Computed values

TlCaF3 (Pm-3m)
functional: DFT (PBEsol)
lowest optical phonon at the zone centre (negative if imaginary): -58.55 cm⁻¹

B2 NiZn, -2.4% uniaxial strain along [001]
functional: DFT (PBE)
volume: 12.0 Å³ per atom
expt.: unstrained NiZn (Pm-3m): volume = 12.30 Å³/atom (diffraction)

Ge3Si3N8 (C2, No. 5), +2.4% biaxial strain in the (010) plane, other dimensions held
functional: HSE06@PBE
calculated band gap: 3.65 eV

Ag2LaNdO4 (I-4m2, No. 119)
functional: DFT (PBEsol)
volume: 15.7 Å³ per atom

SrCa2F6 (I4/mmm, No. 139)
functional: DFT (PBEsol)
lattice constant a: 3.910 Å
lattice constant c: 16.69 Å
density: 3.666 g/cm³
mean distance to the nearest neighbour: 2.382 Å
shortest distance from Ca to its first shell of neighbours: 2.370 Å
longest distance from Ca to its first shell of neighbours: 2.374 Å

CdPbSSe (R3m, No. 160), +1.6% biaxial strain in the (0001) plane, other dimensions held
functional: CHGNet 0.3.0 (machine-learned potential)
energy relative to the unstrained cell: 3.603 meV/atom
mean in-plane stress, positive in tension: 1.336 GPa

InGaAl2N4 (P3m1)
functional: DFT (PBEsol)
lowest optical phonon at the zone centre (negative if imaginary): 83.15 cm⁻¹

Zn3S2Se (Imm2), -3% biaxial strain in the (010) plane
functional: PBE0@PBE
calculated band gap: 3.61 eV

Be4AgZn (F-43m)
functional: DFT (PBEsol)
density of states within about 0.2 eV of the Fermi level: 0.149 states/eV per atom

Ca3AsSb (Pmm2), +1% biaxial strain in the (001) plane
functional: LAK
calculated smallest direct gap: 1.356 eV

MgCd2SeTe2 (Cm), -1.5% uniaxial strain along [010]
functional: DFT (PBEsol)
longest distance from Mg to its first shell of neighbours: 2.792 Å
mean transverse strain: 0.518 %

Ag5CuSn2 (Pmm2), -4.5% uniaxial strain along [100], other dimensions held
functional: DFT (PBEsol)
density of states within about 0.2 eV of the Fermi level: 0.282 states/eV per atom
uniaxial stress, positive in tension: -8.121 GPa

CaNi2Si2 (I4/mmm, No. 139)
functional: DFT (PBE)
density of states within about 0.2 eV of the Fermi level: 0.591 states/eV per atom
Drude plasma energy (mean over directions): 5.302 eV
Drude plasma energy (in the basal plane): 5.303 eV
Drude plasma energy (along c): 5.300 eV
resistivity times mean free path, ρλ (mean over directions): 9.607 10⁻¹⁶ Ω m²
resistivity times mean free path, ρλ (in the basal plane): 8.943 10⁻¹⁶ Ω m²

Al2AsSb (R3m), +1.5% biaxial strain in the (0001) plane, other dimensions held
functional: PET-OMat-S (machine-learned potential)
energy relative to the unstrained cell: 4.967 meV/atom
mean in-plane stress, positive in tension: 1.904 GPa

silicon(IV) oxide (P6222, No. 180)
functional: DFT (PBE)
volume: 14.2 Å³ per atom
expt.: volume = 13.23 Å³/atom (diffraction)

Ba2Hf2P3I3 (P-6m2, No. 187)
functional: DFT (PBEsol)
calculated band gap: 0.00 eV